Q: What does DFT (LDA) give for Ca2NH (P-3m1)?
A: The volume is 15 Å³ per atom.
When Ca2NH (Fd-3m) is measured, the volume is 16.28 Å³/atom (293 K, diffraction).

Q: What does MACE-MPA-0 (machine-learned potential) give for Ge5P8Si (#6)?
A: The volume is 23 Å³ per atom.

Q: What does DFT-PBEsol give for F12LiNaSb2 (#166)?
A: The volume is 17 Å³ per atom.

Q: What does SevenNet-l3i5 (machine-learned potential) give for HfNbNi2 (#123)?
A: The volume is 15 Å³ per atom.

Q: What does MACE-MPA-0 (machine-learned potential) give for HfZrS3O (Immm) (Imm2 order with 57% unlike pairs)?
A: The volume is 20 Å³ per atom.

Q: What does LAK give for cubic perovskite strontium lithium hydride?
A: The volume is 11 Å³ per atom.

Q: What does WC give for tetragonal PbTiO3 (P4mm)?
A: The volume is 12 Å³ per atom.
In experiments on it, the volume is 12.66 Å³/atom (90 K, diffraction).

Task: estimate the DFT (r2SCAN) result for Al4AsP3 (#38).
Answer: volume 21 Å³ per atom